DFT results

r2SCAN gives AlCV₂ MAX phase (-3% uniaxial strain along [11-20]) an atomic volume of 12 Å³/atom. LDA gives orthorhombic Ba₂CdS₄Sr in Cmmm, orthorhombic an atomic volume of 27 Å³/atom. HSE06 gives tetragonal AgNi₂V in P4/mmm, tetragonal an atomic volume of 13 Å³/atom. r2SCAN+D3(BJ) gives tetragonal GaP in P4₂/mnm, tetragonal an atomic volume of 21 Å³/atom. In the lab, GaP (F-43m) shows a volume of 20.24 Å³/atom (diffraction). PET-OMAD-S (machine-learned potential) predicts that cubic Cu₄RhW in F-43m, cubic has an atomic volume of 12 Å³/atom. PET-OMat-S (machine-learned potential) predicts that tetragonal FeNiPt in I4mm, tetragonal (+2.4% biaxial strain in the (110) plane) has an atomic volume of 13 Å³/atom. PBEsol predicts that tetragonal AgAl₅Cu₄ in P4/mmm, tetragonal has an atomic volume of 14 Å³/atom. PET-OMAD-S (machine-learned potential) gives rhombohedral CaLi₄Sb₂ in R-3m, rhombohedral an atomic volume of 21 Å³/atom. PBEsol gives PbCaF4 in I41/amd an atomic volume of 15 Å³/atom. PET-MAD-S 1.6 (machine-learned potential) gives rhombohedral AlGa₄N₃Sb₂ in R3m, rhombohedral an atomic volume of 17 Å³/atom. SevenNet-0 (machine-learned potential) predicts that tetragonal NiRu₂Y₃ in P4/mmm, tetragonal (+2% biaxial strain in the (110) plane) has an atomic volume of 20 Å³/atom. r2SCAN predicts that MoSi2-type AlAu₂ (+1% biaxial strain in the (001) plane) has an atomic volume of 17 Å³/atom. PBEsol predicts that rhombohedral CHf₂NNb in R3m, rhombohedral has an atomic volume of 13 Å³/atom. PBEsol gives monoclinic Cd₄SSe₃Te₂Zn₂ in C2, monoclinic an atomic volume of 27 Å³/atom. BLYP predicts that tetragonal CrIrTa₂ in P4/mmm, tetragonal (-3.6% biaxial strain in the (001) plane) has an atomic volume of 16 Å³/atom. HSE06 predicts that BiO2 in C2/c has an atomic volume of 15 Å³/atom. Experiment gives BiO2 (C2/c) a volume of 13.98 Å³/atom (diffraction). PET-OMat-S (machine-learned potential) predicts that FeNbF6 in Fm-3m (+1% biaxial strain in the (001) plane) has an atomic volume of 17 Å³/atom. In the lab, unstrained FeNbF6 (R-3) shows a volume of 14.85 Å³/atom (diffraction). PBEsol gives rhombohedral CdSeTeZn in R3m, rhombohedral an atomic volume of 28 Å³/atom. HSE06 predicts that tetragonal PdRh₂Zn₃ in P4/mmm, tetragonal (+0.5% biaxial strain in the (100) plane) has an atomic volume of 14 Å³/atom. SevenNet-0 (machine-learned potential) predicts that rhombohedral Ag₃FSe in R3, rhombohedral has an atomic volume of 21 Å³/atom. MACE-MPA-0 (machine-learned potential) predicts that rhombohedral Cd₂HgS₅Zn₂ in R3m, rhombohedral has an atomic volume of 24 Å³/atom. GFN1-xTB (tight binding) predicts that Si in Ia-3 (-0.5% biaxial strain in the (111) plane) has an atomic volume of 20 Å³/atom. Experimentally, unstrained Si (Ia-3) has a volume of 18.26 Å³/atom (diffraction). PET-OMAD-S (machine-learned potential) predicts that Al5NP3As in Imm2 has an atomic volume of 18 Å³/atom. GFN1-xTB (tight binding) gives h-BN in P6₃/mmc, hexagonal an atomic volume of 9 Å³/atom. Experimentally, it has a volume of 9.04 Å³/atom (diffraction). PBEsol gives tetragonal AsCdRb in P4/nmm, tetragonal an atomic volume of 29 Å³/atom. r2SCAN predicts that tetragonal Na₃O₄U in I4/mmm, tetragonal has an atomic volume of 13 Å³/atom. PBEsol gives tetragonal CaCo₂Si₂ in I4/mmm, tetragonal (-1.2% biaxial strain in the (001) plane) an atomic volume of 14 Å³/atom. r2SCAN gives W5Mo4 in I4/mmm (-2% biaxial strain in the (100) plane) an atomic volume of 15 Å³/atom. PET-OMat-S (machine-learned potential) predicts that CdHg4Se5 in Imm2 has an atomic volume of 31 Å³/atom. PBEsol predicts that hexagonal Hf₂N₂Te in P6₃/mmc, hexagonal has an atomic volume of 16 Å³/atom. WC gives Rh3PtAl4 in P4/mmm an atomic volume of 14 Å³/atom. PBEsol gives 4H-ZnS in P63mc (-0.5% uniaxial strain along [0001]) an atomic volume of 19 Å³/atom. Measurements on unstrained ZnS (4-layer polytype, P63mc) find a volume of 19.81 Å³/atom (diffraction).